Calculated properties

orthorhombic Rb2KAuO2 (Pnnm) | r²SCAN | V/N: 24.0 Å3/atom
tetragonal Na5InO4 (P-42m) | r²SCAN | V/N: 16.4 Å3/atom
monoclinic manganese thiochromite (C2/m) | r²SCAN+rVV10 | V/N: 17.1 Å3/atom; vs experiment: MnCr2S4 (Fd-3m): volume 18.45 Å³/atom (diffraction)
hexagonal LuSc2Hf6 (P63/mmc) | r²SCAN | V/N: 23.4 Å3/atom
NaGaSi2O6 (P-4) | r²SCAN | V/N: 14.5 Å3/atom; vs experiment: NaGaSi2O6 (C2/c): volume 10.44 Å³/atom (296 K, diffraction)
orthorhombic Hg4I7Br (Pmm2) | r²SCAN+D3 | V/N: 40.0 Å3/atom
LiZnPO4 (Pna21) | r²SCAN | V/N: 11.8 Å3/atom; vs experiment: LiZnPO4 (Cc): volume 12.02 Å³/atom (diffraction)
tetragonal K2CoPdF6 (P4/mmm) | r²SCAN+U | V/N: 14.5 Å3/atom
cubic EuMgPtSn (F-43m) | GGA-PBE | V/N: 21.6 Å3/atom
cubic YCu4Hg (F-43m) | r²SCAN | V/N: 15.2 Å3/atom
rhombohedral Ti4SnB4S (R3m) | r²SCAN | V/N: 11.9 Å3/atom
inverse perovskite rubidium auride oxide | r²SCAN+rVV10 | V/N: 32.4 Å3/atom; vs experiment: volume 33.29 Å³/atom (diffraction)
orthorhombic TlBa2NiO5 (Imma) | r²SCAN+U | V/N: 16.4 Å3/atom
cubic caesium hexafluoroplatinate(IV) (Fm-3m) | HSE06 | V/N: 21.7 Å3/atom
Ba2CuNbO6 (Fm-3m) | r²SCAN | V/N: 13.1 Å3/atom
rhombohedral LiSnN (R3m) | vdW-DF-cx | V/N: 15.3 Å3/atom